DFT results

Calculations on YMnBi2 (I4/mmm) (+3% biaxial strain in the (100) plane) with PBE yield a volume of 27.0 Å³/atom.
With PET-OMat-S (machine-learned potential), we obtain for MoSi2-type AlAu$_2$ a volume of 16.7 Å³/atom.
With r²SCAN, we obtain for CdTe a volume of 35.3 Å³/atom. As measured, CdTe (F-43m) has a volume of 34.01 Å³/atom (diffraction).
With LDA, we obtain for ordered MoSSe$_{0.5}$Te$_{0.5}$ (P3m1) ((0001) plane strained biaxially by -2.4%) a volume of 18.5 Å³/atom.
Calculations on ordered Mg$_{0.5}$Cd$_{0.25}$Zn$_{0.25}$O (P4mm) with r²SCAN yield a volume of 10.6 Å³/atom.
With rev-vdW-DF2, we obtain for ordered W$_{0.5}$Mo$_{0.5}$Te$_2$ (P$\bar{6}$m2) ((0001) plane strained biaxially by +0.8%) a volume of 26.0 Å³/atom.
Calculations on O$_6$SnSr$_2$Ti (Fm$\bar{3}$m) with rSCAN yield a volume of 12.6 Å³/atom.
Calculations on 14H-SiC (P3m1) (-1.6% uniaxial strain along [1-100]) with PET-OMat-S (machine-learned potential) yield a volume of 10.4 Å³/atom. In the lab, unstrained SiC (P3m1) shows a volume of 10.35 Å³/atom (diffraction).
Calculations on FeO$_4$Sb (Cmmm) (-1.2% uniaxial deformation along [010]) with MACE-MPA-0 (machine-learned potential) yield a volume of 11.5 Å³/atom.
With SevenNet-0 (machine-learned potential), we obtain for BaNb$_3$O$_9$Sr$_2$ (P4/mmm) a volume of 13.9 Å³/atom.
Calculations on Pt (Im-3m) with PBEsol yield a volume of 15.2 Å³/atom. In the lab, Pt (Fm-3m) shows a volume of 15.09 Å³/atom (diffraction).
Calculations on L12 Cu$_3$Pd (Pm-3m starting model) with PET-MAD-S 1.6 (machine-learned potential) yield a volume of 12.4 Å³/atom. In the lab, it shows a volume of 12.56 Å³/atom (diffraction).
Calculations on Fe$_2$MnNi$_2$Pd (Cm) ((001) plane strained biaxially by +2.4%) with SevenNet-l3i5 (machine-learned potential) yield a volume of 12.7 Å³/atom.
With MACE-MPA-0 (machine-learned potential), we obtain for Al$_2$GaSb$_3$ (Imm2) (+1.5% uniaxial deformation along [010]) a volume of 30.1 Å³/atom.
With PBE, we obtain for Al$_2$IrLi (Fm$\bar{3}$m) a volume of 13.8 Å³/atom. In experiments on it, the volume is 13.54 Å³/atom (diffraction).
Calculations on AsClMgZn (P3m1) with LAK (remark: doubtful: the cell's symmetry or starting geometry may have kept it from a lower structure) yield a volume of 26.9 Å³/atom.